Simulation summary

PBE0 predicts that monoclinic Ni3Sn4 (C2/m, monoclinic) has an average volume per atom of 17.5 A^3/atom. Experimentally, it has a volume of 17.86 Å³/atom (diffraction).
B3LYP gives cubic IrAs3 (Im-3, cubic) an elastic constant C33 of 261 GPa, an elastic constant C44 of 89.0 GPa and an elastic constant C66 of 89.0 GPa.
PBE0 gives rhombohedral CoTiO3 (R-3, rhombohedral) (remark: without LO-TO splitting) a highest optical phonon frequency at Γ of 715 cm-1. Experiment gives CoTiO3 (R-3) a highest zone-centre phonon of 695 cm⁻¹ (powder, Raman spectroscopy).
BLYP gives CsCl-type LaAg (Pm-3m) an average volume per atom of 29.9 A^3/atom. As measured, it has a volume of 26.58 Å³/atom (diffraction).
r²SCAN+rVV10 gives Mg2Si (Fm-3m) an average volume per atom of 21.1 A^3/atom. When it is measured, the volume is 21.22 Å³/atom (diffraction).
HSEsol predicts that Bi12SiO20 (I23) has a lattice parameter along the a axis of 10.030 Å. Experiment gives it a = 10.104 Å (cubic, 296 K).
HSE06+D3 predicts that argyrodite-type Ag7AsS6 has an average volume per atom of 19.7 A^3/atom. In experiments on it, the volume is 20.52 Å³/atom (diffraction).
PET-OMat (a learned potential that was trained on PBE), at its own relaxed structure and not DFT's predicts that cubic BaF2 (Fm-3m, cubic) has an average volume per atom of 20.6 A^3/atom. In the lab, it shows a volume of 19.86 Å³/atom (diffraction).
HSE gives tetragonal RuO2 (P4_2/mnm, tetragonal) a μ_spin(Ru) of 1.07 Bohr magnetons.
RPBE predicts that CuInTe2 (I-42d) has a longitudinal elastic wave velocity of 3.34 km/s, a v_T of 1.83 km/s and a Debye temp. of 188 K. Measurements on CuInTe2 (I-42d) find a longitudinal speed of sound of 3.516 km/s (polycrystal, 295 K, ultrasonic pulse-echo), a transverse speed of sound of 1.853 km/s (polycrystal, 295 K, ultrasonic pulse-echo) and a Debye temperature of 195 K (calorimetric, specific heat).
r²SCAN predicts that rock-salt MnO (Fm-3m, cubic) has an average volume per atom of 10.8 A^3/atom. As measured, it has a volume of 10.98 Å³/atom (diffraction).
vdW-DF3-opt2 predicts that alpha-KLuW2O8 (remark: without LO-TO splitting) has a highest optical phonon frequency at Γ of 915 cm-1.
AM05 gives cubic Ni3Si (Pm-3m, cubic) an enthalpy of formation of -0.56 eV atom⁻¹. Experiment gives it a formation enthalpy of -149 kJ/mol (298 K).
r²SCAN0 gives Heusler Ni2MnSn (Fm-3m) an average volume per atom of 13.7 A^3/atom. In the lab, it shows a volume of 13.91 Å³/atom (diffraction).
HSEsol gives hexagonal PrNi5 (P6/mmm, hexagonal) a Debye temp. of 327 K. As measured, it has a Debye temperature of 230 K (hexagonal).
HSE predicts that rock-salt YbS has a calculated E_g of 1.04 eV. In the lab, it shows a band gap of 1.0 eV (approximate value).
r²SCAN gives CeOs4P12 (Im-3) a cohesive energy of 5.24 eV atom⁻¹.
LDA predicts that orthorhombic CsCu2I3 (Cmcm, orthorhombic) has an average volume per atom of 31.2 A^3/atom. Experimentally, it has a volume of 35.30 Å³/atom (diffraction).
r²SCAN gives hexagonal Ba4Ge3S9Cl2 (P6_3, hexagonal) an average volume per atom of 28.6 A^3/atom. When it is measured, the volume is 27.96 Å³/atom (293 K, diffraction).
GGA-PBEsol predicts that monoclinic Rb2CO3 (P2_1/c, monoclinic) has a lattice parameter along the a axis of 5.837 Å, a cell parameter along the b axis of 9.944 Å, a lattice parameter c of 7.495 Å and a beta of 97.23 deg.
GGA-PBE predicts that orthorhombic LiInS2 has a lattice parameter along the a axis of 6.989 Å and a cell parameter along the b axis of 8.149 Å. When it is measured, a = 6.887, b = 8.05, c = 6.474 Å (diffraction, on the paper's own axes).
QSGW predicts that orthorhombic K2AgVS4 (Fddd, orthorhombic) (using the r2SCAN-rVV10 relaxed structure) has a calculated E_g of 2.85 eV.
HSE gives beta-K3AlF6 a lattice parameter along the a axis of 13.409 Å and a lattice parameter c of 8.644 Å.
GGA-PBE predicts that tolbachite (CuCl2) (C2/m, monoclinic) has a μ_spin(Cu) of 0.47 Bohr magnetons. As measured, it has an ordered moment of 0.5 μB (monoclinic layered, for Cu, 2 K, neutron powder diffraction).
revPBE+D3 gives yellow-phase CsSnI3 (Pnma) an average volume per atom of 43.8 A^3/atom. Experiment gives CsSnI3 (Pnma) a volume of 43.59 Å³/atom (300 K, diffraction).
vdW-DF-cx predicts that RbPb2Br5 (I4/mcm) has a lattice parameter along the a axis of 8.369 Å and a lattice parameter c of 14.390 Å. Measurements on it find a = 8.43, c = 14.5 Å (K3_4).
MS2 predicts that monoclinic Ga2O3 has an incompressibility of 174 GPa. Measurements on it find a bulk modulus of 185 GPa (β, Voigt average from measured single-crystal stiffnesses).
PBE0 gives cubic NiCr2O4 (Fd-3m, cubic) an elastic constant C33 of 260 GPa, an elastic constant C44 of 87.3 GPa and an elastic constant C66 of 87.3 GPa. Experiment gives it a C44 of 83.5 GPa (spinel).
SCAN gives B2 YMg an isotropic shear modulus of 25.6 GPa, a polycrystalline elastic modulus E of 64.4 GPa, a ν_iso of 0.261, an elastic constant C11 of 59.8 GPa, an elastic constant C12 of 37.6 GPa and an elastic constant C13 of 37.6 GPa. When it is measured, the shear modulus is 26.8 GPa (Voigt average from measured stiffnesses), the C11 is 53.3 GPa and the C12 is 36.4 GPa.
optB88-vdW gives monoclinic TaNi3 (P2_1/m, monoclinic) an average volume per atom of 12.3 A^3/atom. Measurements on TaNi3 (Pmmn) find a volume of 12.34 Å³/atom (diffraction).
revPBE gives orthorhombic K4Nb6O17 (Pna2_1, orthorhombic) a highest zone-centre mode frequency (LO/TO splitting included) of 886 cm-1.
r²SCANh predicts that Th3P4-type Nd3Te4 (remark: 4f moments left out) has a net magnetic moment μ of 0.05 μB per atom.